Computed values

When fluorite-type SnO2 [Fm-3m] is calculated with DFT (PBEsol), the volume per atom is 11.0 Å3/atom. Measurements on SnO2 (P42/mnm) find a volume of 11.91 Å³/atom (diffraction). We ran PET-OMAD-S (machine-learned potential) on intermetallic Cu₂Al₃ [P3̄m1, No. 164] (+0.8% [11̄00] uniaxial strain) and found that its volume per atom is 14.5 Å3/atom.